DFT results

Q: What does DFT-r2SCAN give for Yb2FeP2 [P63/mmc]?
A: The volume is 19.4 Å³ per atom.

Q: What does DFT-r2SCAN give for RbAg4As2 [P63/mmc]?
A: The volume is 23.3 Å³ per atom.

Experimentally, As2O3 (P21/c) has a volume of 15.30 Å³/atom (diffraction).
Task: estimate the r²SCAN+D4 result for arsenic trioxide [Fdd2, orthorhombic].
Answer: volume 17.8 Å³ per atom

Task: estimate the HSEsol result for Li₅Te₂Br [Imm2, orthorhombic].
Answer: volume 23.7 Å³ per atom

Experimentally, PdCl2 (Pnnm) has a volume of 23.33 Å³/atom (diffraction).
Q: What does r²SCAN+rVV10 give for palladium(II) chloride [P2₁/c, monoclinic]?
A: The volume is 22.0 Å³ per atom.

Task: estimate the DFT-r2SCAN result for VRuP [F-43m].
Answer: volume 14.7 Å³ per atom

When AgTcO4 (I41/a) is measured, the volume is 13.84 Å³/atom (100 K, diffraction).
Task: estimate the DFT-r2SCAN result for scheelite-type silver pertechnetate.
Answer: volume 13.5 Å³ per atom

Task: estimate the DFT-r2SCAN result for AlCrO₃ [R-3, rhombohedral].
Answer: volume 9.1 Å³ per atom

Task: estimate the DFT-HSE06 result for Na₂PdS₂ [Cmc2₁, orthorhombic].
Answer: volume 20.1 Å³ per atom

Task: estimate the r²SCAN+rVV10 result for MnCrNbO₆ [P312, trigonal].
Answer: volume 9.9 Å³ per atom

Experimentally, VSiO(PO4)2 (P4/ncc) has a volume of 12.02 Å³/atom (diffraction).
Q: What does r²SCAN+U give for VSiO(PO₄)₂ [P4/ncc, tetragonal]?
A: The volume is 12.0 Å³ per atom.

Q: What does r²SCAN+rVV10 give for NaCu₃ZrS₄ [P-43m, cubic]?
A: The volume is 20.8 Å³ per atom.

Q: What does DFT-r2SCAN give for Y3Pt5Al6 [Immm]?
A: The volume is 18.4 Å³ per atom.

Task: estimate the DFT-r2SCAN result for LiCaN [Pnma].
Answer: volume 14.1 Å³ per atom

Q: What does r²SCAN+rVV10 give for LiBH4 [F-43m]?
A: The volume is 7.7 Å³ per atom.

Q: What does DFT-r2SCAN give for CuNi2TeO6 [P-1]?
A: The volume is 10.5 Å³ per atom.

In the lab, YTe (Fm-3m) shows a volume of 28.30 Å³/atom (diffraction).
Q: What does DFT-PBE give for yttrium monotelluride [P6₃/mmc, hexagonal]?
A: The volume is 29.7 Å³ per atom.

In experiments on SbAsO3 (P21/c), the volume is 16.22 Å³/atom (diffraction).
Q: What does r²SCAN+rVV10 give for stibioclaudetite (SbAsO₃)?
A: The volume is 15.9 Å³ per atom.

Q: What does DFT-PBE give for Y(AsF6)F2 [P2/m]?
A: The volume is 20.4 Å³ per atom.

Experiment gives Y2O3 (Ia-3) a volume of 14.90 Å³/atom (295 K, diffraction).
Q: What does DFT-r2SCAN give for A-type Y2O3 [P-3m1]?
A: The volume is 13.5 Å³ per atom.

Task: estimate the DFT-HSE06 result for BaCaGe [Pnma, orthorhombic].
Answer: volume 33.7 Å³ per atom

Experiment gives MgMo2O7 (P21/c) a volume of 15.68 Å³/atom (diffraction).
Q: What does DFT-r2SCAN give for magnesium dimolybdate [R-3m, rhombohedral]?
A: The volume is 20.9 Å³ per atom.

Q: What does DFT-r2SCAN give for TlCu₂Br₃ [Cmcm, orthorhombic]?
A: The volume is 27.2 Å³ per atom.

Q: What does r²SCAN+U give for BaCo2O3(CO3) [P-3]?
A: The volume is 12.4 Å³ per atom.